crystal	space group	system	theory	result	experiment
SnGe	P6_3/mmc, no. 194	(0001) surface, 14.1 Å layer with hydrogen surface passivation	optB88-vdW	electronic density of states near the Fermi level (within about 0.2 eV) 0.026 states/eV per atom	-
Sr2Mn3As2O2	I4/mmm, no. 139	-	DFT-PBEsol	electronic density of states near the Fermi level (within about 0.2 eV) 0.474 states/eV per atom; spin polarization P close to the Fermi level -15.93 %; maximum local spin moment 3.269 μ_B	ordered moment 3.4 μB (for Mn in the Mn₂As₂ layers, at 4 K, by neutron diffraction)
TaMoB	-	(001) film, about 8 Å thick (on the ordered crystal's own axes), with Re for the outermost Mo	vdW-DF3-opt1	electronic density of states near the Fermi level (within about 0.2 eV) 0.676 states/eV per atom	-
BaPdIn	C2/m, no. 12	(001) surface, thickness t = 11.4 Å	HISS	electronic density of states near the Fermi level (within about 0.2 eV) 0.481 states/eV per atom	-